Simulation summary

compound & space group & case & experiment & functional & remark & result \\
\hline
tetragonal SnS & P4/nmm & - & SnS (Pnma): volume 24.19 Å³/atom (diffraction) & rev-vdW-DF2 & - & mean atomic volume 25.1 Å³/atom \\
wurtzite BeTe & - & (0001) plane strained biaxially by -2.25%, remaining dimensions unchanged & - & PET-OMat-S (machine-learned potential) & - & strain energy 11.00 meV atom⁻¹; average in-plane normal stress (+ tensile, − compressive) -3.627 GPa \\
orthorhombic NbW$_{2}$MoC$_{4}$ & Cmm2 & - & - & PBE & - & lattice parameter a 5.700 Å; b-axis lattice constant 5.897 Å; length of lattice vector c 5.108 Å; crystal density 11.70 g/cm^3; average nearest-neighbour interatomic distance 2.201 Å \\
MoCo & P4/mmm & - & - & r2SCAN & - & lowest q = 0 optical phonon frequency ν$_{opt}$ (minus sign if imaginary) 178.8 cm-1 \\
hexagonal K$_{3}$Cl$_{2}$Br & P$\bar{6}$m2 & P$\bar{6}$m2 configuration, 19% heteroatomic pairs & - & PBE & - & computed band gap E$_{g}$ 4.35 eV \\
tetragonal TiCo$_{2}$Al & P4/mmm & +2% biaxial strain parallel to (110) & - & PBE & - & out-of-plane strain normal to (110) -1.503 % \\
monoclinic Ti$_{3}$NiSi$_{4}$ & Pm & - & - & LDA & - & mean atomic volume 13.4 Å³/atom \\
orthorhombic Cr$_{4}$OSe$_{3}$Cl$_{4}$ & Pmm2 & - & - & PBE & doubtful & electronic DOS in a window of about ±0.4 eV centered on the Fermi energy 0.252 states/eV per atom; spin polarisation in the vicinity of the Fermi level 93.66 % \\